HSE06+D3(BJ) run on Lu2S3 [Pnma] finished: calculated E_gap = 1.46 eV; vs lab value: Lu2S3 (R-3c): band gap = 3.2 eV
r2SCAN run on Sc2C [P-3m1], at 8 GPa finished: volumetric strain = -8.228 %